DFT results

According to B1WC, In2SeCl4 (space group I4/mmm) has a volume per atom of 29.6 Å3/atom.
At the DFT-r2SCAN level, ordered Ga0.6Al0.4As0.8Sb0.2 (space group Cm) shows a volume per atom of 24.0 Å3/atom.
At the optB88-vdW level, ordered Cd0.75Hg0.25Se (space group R3m) shows a volume per atom of 29.8 Å3/atom.
According to DFT (LDA), ScZn2 (space group P6/mmm) (-2% biaxial strain in the (0001) plane) has a volume per atom of 15.5 Å3/atom.
According to B3LYP, Be3MgS3Se (space group P3m1) has a volume per atom of 17.4 Å3/atom.
According to PET-OMat-S (machine-learned potential), MgHgZnS3 (space group Pmm2) has a volume per atom of 23.3 Å3/atom.
According to DFT (LDA), K2SeO3 (space group P-3m1) has a volume per atom of 17.7 Å3/atom.
According to r2SCAN+D3(BJ)-ATM, InGaO3 (space group Pcca) has a volume per atom of 12.1 Å3/atom. As measured, InGaO3 (P63/mmc) has a volume of 11.42 Å³/atom (diffraction).
At the GFN1-xTB (tight binding) level, TlGaAl3As5 (space group Imm2) shows a volume per atom of 24.5 Å3/atom.
At the DFT-PBEsol level, Lu2O2Se (space group P-3m1) shows a volume per atom of 15.9 Å3/atom.
At the rev-vdW-DF2 level, SiP (space group P-3m1) shows a volume per atom of 20.6 Å3/atom. Measurements on SiP (Cmc21) find a volume of 20.64 Å³/atom (293 K, diffraction).
According to MACE-MPA-0 (machine-learned potential), InGa4N3As2 (space group R3m) has a volume per atom of 17.0 Å3/atom.
According to PET-OMat-S (machine-learned potential), RbLaSe2 (space group R-3m) has a volume per atom of 34.7 Å3/atom. In experiments on it, the volume is 33.60 Å³/atom (153 K, diffraction).
At the DFT-r2SCAN level, NaLi2Fe3O6 (space group C2/m) shows a volume per atom of 9.7 Å3/atom.
At the DFT-PBEsol level, KBa2SbO (space group P4/mmm) shows a volume per atom of 29.7 Å3/atom.
According to BEEF-vdW, ordered Sn0.4Si0.2Ge0.4 (space group Cm) has a volume per atom of 28.2 Å3/atom.
At the DFT-PBEsol level, AgSbSn (space group Amm2) shows a volume per atom of 23.6 Å3/atom.
According to HISS, Ag3SeF2 (space group Immm) (remark: doubtful: it relaxed to a cell whose proportions differ from the given one's by over 8%) has a volume per atom of 17.0 Å3/atom.
According to DFT-r2SCAN, AgHg2GaS4 (space group I-42m) (under biaxial strain of +1% in the (001) plane) has a volume per atom of 23.8 Å3/atom.
According to rev-vdW-DF2, GaAsSiS (space group P3m1) has a volume per atom of 22.6 Å3/atom.
According to PET-MAD-S 1.6 (machine-learned potential), SrMg2As2 (space group I4/mmm) has a volume per atom of 24.4 Å3/atom.
According to HSEsol, Nb5Co (space group P4/mmm) has a volume per atom of 16.1 Å3/atom.
At the DFT-PBEsol level, FrIBrCl (space group R3m) shows a volume per atom of 37.6 Å3/atom.
At the SevenNet-l3i5 (machine-learned potential) level, ordered HfSi0.5Ge0.5O4 (space group I-4m2) shows a volume per atom of 11.4 Å3/atom.
At the DFT (LDA) level, Ti (space group P6/mmm) shows a volume per atom of 16.0 Å3/atom. Measurements on Ti (P63/mmc) find a volume of 17.64 Å³/atom (diffraction).
According to DFT-HSE06, Cu2CdSnSeSTe2 (space group Cm) has a volume per atom of 26.7 Å3/atom.
At the DFT-r2SCAN level, CsRbCa2Sb2 (space group P4mm) shows a volume per atom of 42.7 Å3/atom.
According to DFT-PBEsol, Na2SnF6 (space group P-31m) has a volume per atom of 13.8 Å3/atom.
At the DFT-PBEsol level, LaPdIn2 (space group Fm-3m) shows a volume per atom of 22.6 Å3/atom. When LaPdIn2 (Cmcm) is measured, the volume is 23.24 Å³/atom (diffraction).
At the PET-OMAD-S (machine-learned potential) level, Sr3VPO8 (space group R3m) (at 2.5 GPa) shows a volume per atom of 12.9 Å3/atom.
At the SCAN+rVV10 level, BiSb3SeTe5 (space group Cm) shows a volume per atom of 32.1 Å3/atom.
At the DFT-r2SCAN level, Ga2Sb (space group P63/mmc) (under uniaxial strain of +1.2% in the [0001] direction) shows a volume per atom of 22.1 Å3/atom.